DFT results

Q: What does LAK give for V2WP3 (P-62c, hexagonal)?
A: The volume per atom is 14.0 Å^3/atom.

Task: estimate the optB86b-vdW result for ScCu2PS2 (I4/mmm) (-3% uniaxial strain along [100]).
Answer: density of electronic states g(E) within roughly 0.2 eV on either side of the Fermi level 0.712 states/eV per atom

Q: What does TPSS give for cubic Rb2TeI6?
A: The volume per atom is 47.6 Å^3/atom.

Q: What does PET-OMAD-S (machine-learned potential) give for In5NP2As2 (R3m, rhombohedral)?
A: The Hill-averaged shear modulus GH is 27.66 GPa, the Young's modulus (Voigt–Reuss–Hill average) is 72.69 GPa, the C11 is 104.9 GPa, the C12 is 45.53 GPa, the C13 is 39.74 GPa and the C33 is 127.0 GPa.

Q: What does DFT-PBE give for BaCaF4 (R-3m)?
A: The ΔEf is -3.85 eV/atom.

Q: What does DFT-PBEsol give for Nowotny–Juza LiZnP?
A: The lowest Γ-point phonon frequency excluding acoustic modes (imaginary reported as negative) is 238.7 cm-1, the average high-frequency dielectric constant is 9.997, the polarization-averaged long-wavelength refractive index is 3.162 and the signed birefringence (nε − nω) is 0.000.

Task: estimate the DFT-PBEsol result for HfSnO4 (R-3m, rhombohedral).
Answer: volume per atom 10.8 Å^3/atom

Task: estimate the DFT-r2SCAN result for InAs (+1.5% isotropic strain within the (110) plane).
Answer: lowest Γ-point phonon frequency excluding acoustic modes (imaginary reported as negative) 202.3 cm-1

When CoF2 (P42/mnm) is measured, the ordered moment is 2.57 μB (for Co, at a low temperature).
Task: estimate the RPBE result for CoF2 (P42/mnm) (remark: not the ground state).
Answer: maximum atom-resolved spin moment 2.732 Bohr magnetons

Q: What does PBE+D4 give for cubic perovskite CsCdF3?
A: The calculated minimum direct band gap is 4.245 eV.

In experiments on unstrained HgTe (F-43m), the volume is 33.50 Å³/atom (diffraction).
Q: What does MACE-MPA-0 (machine-learned potential) give for HgTe (F-43m, cubic) ([110] axis strained uniaxially by -1.6%)?
A: The volume per atom is 36.8 Å^3/atom.

Task: estimate the AM05 result for TiZn (P-6m2, hexagonal).
Answer: density of electronic states g(E) within roughly 0.2 eV on either side of the Fermi level 0.587 states/eV per atom, avg. Fermi velocity vF 3.614 10⁵ m/s and total energy with respect to the CsCl structure type 163.5 meV per atom

Q: What does DFT-PBEsol give for Hg3SSe2 (I-4m2, tetragonal)?
A: The volume per atom is 27.8 Å^3/atom.

Task: estimate the MACE-MPA-0 (machine-learned potential) result for Ba3Zr2Te7 (I4/mmm) (remark: without LO-TO splitting).
Answer: ω_max(Γ) 177 cm-1

Q: What does DFT-PBEsol give for cubic Laves phase NaPt2 (P = 2.5 GPa)?
A: The density of electronic states g(E) within roughly 0.2 eV on either side of the Fermi level is 0.375 states/eV per atom.

Q: What does DFT-PBEsol give for Zn2SSe (P3m1, trigonal) (+1% isotropic strain within the (0001) plane)?
A: The a-axis length is 3.920 Å, the c is 6.340 Å, the calculated density is 4.759 g cm⁻³, the mean nearest-neighbour distance is 2.360 Å, the minimum first-shell coordination distance d_min of Zn is 2.325 Å and the first-shell Zn bond distance (max.) is 2.450 Å.